SrIr2 (Fd-3m): theory against experiment

Bulk modulus: calculated: DFT-r2SCAN 160 GPa; PET-OMAD-S (machine-learned potential) 156.6 GPa; DFT-PBEsol 166.8 GPa | expt.: 148.7 GPa (cubic Laves phase C15 (MgCu2 type))
Lattice constant a: calculated: DFT-PBE 7.751 Å; DFT-r2SCAN 7.697 Å; DFT-PBEsol 7.647 Å | expt.: 7.7 Å (C15); 7.684 Å (MgCu2 type)
Debye temperature: calculated: DFT-r2SCAN 263 K; PET-OMAD-S (machine-learned potential) 248.4 K; DFT-PBEsol 257.2 K | expt.: 180 K (calorimetric, T³ term of the low-temperature heat capacity); 214 K (cubic Laves phase C15 (MgCu2 type), ceramic, calorimetric, specific heat)
Band gap: calculated: DFT-PBE 0.00 eV; optB86b-vdW 0.00 eV; vdW-DF2 0.00 eV; SCAN 0.00 eV; optB88-vdW 0.00 eV; WC 0.00 eV; DFT (LDA) 0.00 eV; DFT-r2SCAN 0.00 eV; TPSS 0.00 eV; PW91+SOC 0.00 eV; RPBE 0.00 eV; PW91 0.00 eV; DFT-HSE06 0.00 eV; DFT-PBEsol 0.00 eV | expt.: 0 eV (Laves, a metal, no gap)